Within PET-OMat-S (machine-learned potential), Co$_2$RuSi$_6$ in P-3m1, #164 is found to have an arithmetic mean of the Voigt and Reuss shear moduli of 52.87 GPa, an isotropic Young's modulus in the Voigt–Reuss–Hill (VRH) scheme of 142.2 GPa, a C$_{11}$ of 211.7 GPa, a C$_{12}$ of 103.5 GPa, a C$_{13}$ of 131.4 GPa and a C$_{33}$ of 228.3 GPa. Within WC, SrPbZr$_2$O$_6$ in I-42m, #121 is found to have a formation energy of -3.07 eV atom⁻¹. Within DFT (PBE), CaCO$_3$ in R3m, #160 is found to have a volume per atom of 11.9 A^3/atom. Experimentally, CaCO3 (R-3c) has a volume of 12.22 Å³/atom (diffraction). Within r²SCAN+D3(BJ), demicheleite-(I) (BiSI) (-4.5% uniaxial deformation along [100], cell otherwise fixed) is found to have a calculated bandgap of 2.02 eV. When unstrained BiSI (Pnma) is measured, the band gap is 1.59 eV. Cu in Fm-3m was studied in DFT-LDA, where its volume per atom equals 10.9 A^3/atom. In experiments on Cu (Fm-3m), the volume is 11.81 Å³/atom (diffraction). Co$_3$Pd$_2$Ni$_2$ in R3m, #160 was studied in DFT (r2SCAN), where its total magnetic moment per atom equals 1.14 μ_B/atom. Within r²SCAN+D4, LuBa$_2$Cu$_3$O$_6$ in P4/mmm, #123 is found to have a calculated bandgap of 0.00 eV. Mg$_2$CdZn$_3$Se$_6$ in P3m1, #156 was studied in mBJ, where its hole effective mass m$_h$* harmonically averaged over directions equals 0.626 m0.